Computed values

With MACE-MPA-0 (machine-learned potential), we obtain for the (110) surface of BN (space group F-43m) (3.8 Å film) an E_surf of 2.44 J/m².
Calculations on B substituting for C in beta-K2CO3 (space group C2/c) (25% B) with r2SCAN yield a lattice parameter a of 5.613 Å, a unit-cell edge length b of 10.11 Å, a c of 6.754 Å, a mean dopant–neighbour distance over the 3 closest atoms of 1.358 Å and a relative change in volume per atom of 1.129 %.
Calculations on a free-standing 2D crystal of ScBiSb2Se3Te3 (space group Pm, no. 6) (1L) with HSE06 yield a calculated VBM–CBM gap of 1.25 eV.
Calculations on the (11-20) surface of IrNi3 (space group R-3m) (7.8 Å film) with PET-OMat-S (machine-learned potential) yield an E_surf of 2.37 J/m².
Calculations on a (001)-oriented Ni3Sn4 surface (space group C2/m, no. 12) (5.1 Å thin film) with PBE yield an E_surf of 0.81 J/m².
With PBEsol+D3(BJ), we obtain for a free-standing 2D crystal of α-Bi2Te3 (2 layers thick) an electron affinity (EA) of 4.58 eV. Experiment gives Bi2Te3 (R-3m) an electron affinity of 5.2 eV.
With AM05, we obtain for the (100) surface of TiSnO4 (space group I-4m2) (3.9 Å film) an electron affinity (EA) of 5.01 eV.
With r2SCAN, we obtain for a neutral V_Sb center in NaSb2 (space group Fd-3m, no. 227) (48-atom host supercell) (remark: doubtful) a DOS near EF (about ±0.4 eV) of 0.206 states/eV per atom.
Calculations on a (010)-oriented ordered NiSi0.5Ge0.5 surface (space group Pmc21, no. 26) (5.8 Å thin film) with MACE-MPA-0 (machine-learned potential) yield an E_surf of 1.85 J/m².
Calculations on a neutral V_O center (site 4 of 4) in MgZn2O3 (space group R3, no. 146) (24-atom host supercell) with PBEsol yield a calculated largest gap near EF of 1.592 eV and a calculated HOMO-LUMO gap of 1.592 eV. As measured, MgZn2O3 (alloy, P63mc) has a band gap of 3.99 eV (film, optical transmission).
With PBE+D4, we obtain for a free-standing 2D crystal of AlB2N3 a maximum zone-centre phonon frequency ω_max of the modelled cell of 1187 cm^-1.
Calculations on CdCl2 (space group P-4m2, no. 115) with PBEsol+D3(BJ) yield an average volume per atom of 25.9 Å³ per atom. As measured, CdCl2 (R-3m) has a volume of 24.94 Å³/atom (diffraction).
With r2SCAN, we obtain for a neutral O vacancy (next to 2 Hg and 4 Mg) in Mg2HgZnO4 (space group P4/mmm) (32-atom cell) a DOS near EF (about ±0.4 eV) of 0.002 states/eV per atom.
With PBE+D4, we obtain for the (100) surface of Ga2AlSb3 (space group I-4m2) (8.8 Å film) a calculated lowest direct band-gap energy E_dir of 0.686 eV.
Calculations on the (11-20) surface of InGaTe2 (space group R-3m) (4.2 Å film) with LDA yield an E_surf of 0.30 J/m².
Calculations on hexagonal close-packed Zn with PBE+D3(BJ) yield a DOS near EF (about ±0.2 eV) of 0.188 states/eV per atom and a mean magnitude of the group velocity on the Fermi surface of 14.76 10⁵ m/s.
Calculations on spinel CdGa2O4 (space group Fd-3m, no. 227) with MACE-MPA-0 (machine-learned potential) yield an enthalpy of formation of -1.79 eV/atom. As measured, it has a formation enthalpy of -324.1 kcal/mol (298 K).
With PET-MAD-S 1.6 (machine-learned potential), we obtain for NaLaZn3CdP4 (space group Pm) an average volume per atom of 20.4 Å³ per atom.
Calculations on a Ge_P center (site 1 of 2) in a sheet of ordered ZrPCl0.5Br0.5 (doped with 25% germanium, biaxially strained in-plane by -2%) with PBEsol (remark: doubtful) yield a work function Φ of 4.01 eV.
Calculations on Mg2SnO4 (space group Pbam, no. 55) with SevenNet-l3i5 (machine-learned potential) yield an enthalpy of formation of -2.22 eV/atom.
With SevenNet-0 (machine-learned potential), we obtain for a neutral V_Ni center in NiCu2 (space group Immm, no. 71) (Cu-rich case, periodic cell with 27 atoms) a ΔEf of 0.88 eV.
Calculations on rutile TiO2 (space group P42/mnm, no. 136) with LDA (remark: doubtful: it includes the strain energy of another functional's geometry) yield an enthalpy of formation of -3.39 eV/atom. When it is measured, the formation enthalpy is -932 kJ/mol, or -3.22 eV/atom (rutile, 298 K).
Calculations on Pd with PBE yield an average volume per atom of 15.4 Å³ per atom. Measurements on it find a volume of 14.71 Å³/atom (diffraction).
Calculations on a neutral Mg-on-Zn antisite (site 3 of 4) in MgZn7O8 (space group Amm2) (32-atom cell, from the pure elements) with MACE-MPA-0 (machine-learned potential) yield a ΔEf of -2.38 eV.
Calculations on a neutral Zn vacancy in spinel Zn2SnO4 (space group Fd-3m) (28-atom cell) with PBEsol yield a calculated largest gap near EF of 0.434 eV and a calculated HOMO-LUMO gap of 0.000 eV.
Calculations on a neutral V_Ti center (site 4 of 6) in ordered Zr0.4Ti0.6 (space group Cm, no. 8) (Ti-rich case, periodic cell with 30 atoms) with r2SCAN+rVV10 (remark: doubtful: it includes the strain energy of another functional's geometry) yield a ΔEf of 1.96 eV.
Calculations on a (010)-oriented TiTaNbC3 surface (space group Imm2, no. 44) (6.7 Å thin film) with rev-vdW-DF2 yield a DOS near EF (about ±0.2 eV) of 0.285 states/eV per atom.
Calculations on the (001) surface of rock-salt TiN (space group Fm-3m) (18.9 Å film) with PBEsol yield an average nearest-neighbor distance ⟨dNN⟩ of 2.066 Å, a separation of the film's two opposite outermost atomic planes of 16.92 Å and a minimum nearest-neighbour distance of 1.968 Å.
With vdW-DF-cx, we obtain for LiAlPI (space group R3m) (remark: doubtful) a DOS near EF (about ±0.2 eV) of 0.127 states/eV per atom.
With PBE, we obtain for a (100)-oriented RuNbO4 surface (space group Cmmm, no. 65) (9.7 Å thin film) a work function Φ of 4.88 eV.
Calculations on F substituting for O (next to 2 Cd, 2 Mg and 2 Zn) in Mg2CdZnO4 (space group Cmmm) (under -2% of biaxial strain in the (110) plane, 25% F) with PBEsol yield a lattice parameter a of 6.116 Å, a unit-cell edge length b of 6.942 Å, a c of 4.314 Å, a mean dopant–neighbour distance over the 6 closest atoms of 2.266 Å and a relative change in volume per atom of 8.788 %.
Calculations on a (100)-oriented ordered TiSi0.5Ge1.5 surface (space group C2, no. 5) (8.6 Å thin film) with PBE (remark: doubtful: it includes the strain energy of another functional's geometry) yield an E_surf of 1.39 J/m².